First-principles data

A-site-ordered perovskite YCu3Fe4O12 | r²SCAN | volume 9.7 Å³/atom; vs observed: volume = 9.76 Å³/atom (300 K, diffraction)
Bi8In3AlNb4O28 [P2/m, No. 10] | HSE06 | volume 13.5 Å³/atom
LaZn2PN4 [I-42m] | r²SCAN | volume 11.9 Å³/atom
ordered GaSe0.5S0.5 [Pnma, No. 62] | r2SCAN+D4 | volume 23.3 Å³/atom
HfNbB2 (hafnium niobium boride) [Amm2, No. 38] | r2SCAN+rVV10 | volume 12.1 Å³/atom
FeNiAs4 [P2/m] | r²SCAN | volume 15.7 Å³/atom
Ti-Cu-Al compound Ti2CuAl3 [R-3m, No. 166] | r²SCAN | volume 15.1 Å³/atom
ThGa2 [P6/mmm] | r2SCAN+rVV10 | volume 21.9 Å³/atom; vs observed: volume = 22.17 Å³/atom (diffraction)
Ca-Ni-Zn compound CaNi3Zn2 [P6/mmm, No. 191] | r²SCAN | volume 14.5 Å³/atom
Sc-Pd compound ScPd [Pm-3m, No. 221] | PBEsol | volume 17.4 Å³/atom; vs observed: volume = 17.69 Å³/atom (diffraction)
NaLiZnTe2 (sodium lithium zinc telluride) [P3m1, No. 156] | r2SCAN+rVV10 | volume 25.7 Å³/atom
Fe6CoSi (iron cobalt silicide) [R3m, No. 160] | r2SCAN+rVV10 | volume 11.2 Å³/atom
Sr4PtO6 (strontium platinum oxide) [R-3c, No. 167] | r²SCAN | volume 14.9 Å³/atom; vs observed: volume = 14.81 Å³/atom (diffraction)
Cs2AgBiF6 [Fm-3m] | optB86b-vdW | volume 20.6 Å³/atom
TiGeO4 [F-43m] | r²SCAN | volume 22.5 Å³/atom
La-Pd-Ag compound LaPdAg2 [I4/mmm, No. 139] | r²SCAN | volume 20.9 Å³/atom
monoclinic ScOF [P21/c, No. 14] | r2SCAN+rVV10 | volume 11.3 Å³/atom; vs observed: volume = 11.46 Å³/atom (diffraction)
monoclinic In2Ge2O7 | r²SCAN | volume 13.0 Å³/atom; vs observed: volume = 12.54 Å³/atom (diffraction)
alpha-GeSe [Pnma] | optB86b-vdW | volume 23.2 Å³/atom; vs observed: volume = 22.91 Å³/atom (diffraction)
ordered PbSe0.5S0.5 [R-3m, No. 166] | r2SCAN+rVV10 | volume 27.6 Å³/atom
Sc4Mg3 [I4/mmm] | r2SCAN+rVV10 | volume 23.7 Å³/atom
K2ZrI6 [R-3] | HSE06+D3 | volume 38.9 Å³/atom
Ag2ZnSnTeS3 [Cm, No. 8] | r2SCAN+rVV10 | volume 24.4 Å³/atom
FeZr7O16 (iron zirconium oxide) [P1, No. 1] | r²SCAN | volume 11.2 Å³/atom